Calculated properties

LC-ωPBE run on SnSi2Ge3 (space group I-4m2), uniaxial [001] strain of -1% finished: calculated E_gap = 5.03 eV
B3PW91 run on ZnGa2SSe3 (space group P1) finished: calculated E_gap = 2.98 eV
HSE06 run on rhombohedral lanthanum gallate (space group R-3c), (0001) plane strained biaxially by +1.2% finished: calculated E_gap = 5.24 eV [lab value: unstrained LaGaO3 (Pnma): band gap = 4.4 eV]
r2SCAN+rVV10 run on RhAu2Zn3 (space group P4/mmm) finished: calculated E_gap = 0.00 eV
PBEsol+D3(BJ) run on Li2ZnCl2Br2 (space group Cmmm) finished: calculated E_gap = 3.23 eV
HSE06+D3 run on SiH3I (space group Pmn2_1) finished: calculated E_gap = 4.81 eV
PBE0-1/3 run on InAl2P2N (space group Imm2) finished: calculated E_gap = 3.03 eV
HSE06 run on TaC2 (space group P6/mmm), on the lattice of TaB2 finished: calculated E_gap = 0.00 eV
r2SCAN+SOC run on Ga3AlBP5 (space group R3m), uniaxial [11-20] strain of -0.75% finished: calculated E_gap = 0.95 eV
LDA run on zinc-blende magnesium telluride finished: calculated E_gap = 2.10 eV [lab value: band gap = 3.67 eV (2 K)]
HSE06 run on InGa5P6 (space group P3m1) finished: calculated E_gap = 1.72 eV
CAM-B3LYP run on In4GeSb2Se (space group I-42m), in the unit cell of In4GeSb2Te finished: calculated E_gap = 2.00 eV